DFT results

Crystal  Space group  Theory  Formation energy [eV per atom]  experiment
NdRh3Si2  P6/mmm  DFT-r2SCAN  -1.07  -
Sr2La4Mg2RuO12  I4/mmm  DFT-r2SCAN  -3.06  -
C$_{8}$H$_{4}$CaO$_{4}$  P2$_{1}$/c  r2SCAN+rVV10  -0.79  -
KBaPuBr6  P42nm  r2SCAN+U  -2.14  -
Sr3CaRh  C2221  r2SCAN+rVV10  -0.15  -
YAgP$_{2}$Se$_{6}$  P-31c  r2SCAN+rVV10  -0.67  -
AgTe$_{3}$I  Pmna  r2SCAN+rVV10  -0.12  -
LaIrAs$_{2}$  Cmcm  DFT-r2SCAN  -1.05  -
NdBi (neodymium bismuthide)  Fm-3m  r2SCAN+rVV10  -1.21  formation enthalpy -222.9 kJ/mol (give or take 0.022, at room temperature, by direct calorimetry)
Y$_{5}$SnSe$_{4}$  I4/m  r2SCAN+rVV10  -1.84  -
C$_{16}$H$_{19}$BrFeO$_{3}$  P2$_{1}$  r2SCAN+rVV10  -0.14  -
Cs$_{4}$Au$_{6}$S$_{5}$  P31m  r2SCAN+rVV10  -0.74  -